Calculated properties

As measured, Cr3B4 (Immm) has a volume of 8.20 Å³/atom (diffraction). According to MACE-MPA-0 (machine-learned potential), Cr3B4 in #71 has a cell volume per atom of 8 Å^3/atom.
According to DFT-PBEsol, Ag5Cl3Br2 in Immm has a cell volume per atom of 21 Å^3/atom.